Calculated properties

TPSS predicts that AlAgO2 [P63/mmc, No. 194] ((11-20) plane strained biaxially by +2.4%) has an atomic volume of 11.6 A^3/atom. Experimentally, unstrained AlAgO2 (P63/mmc) has a volume of 11.09 Å³/atom (diffraction).
mBJ+SOC predicts that AgTaO3 [Pm-3m] (on the lattice of KTaO3) (remark: doubtful) has an average electron effective mass of 0.60 mₑ.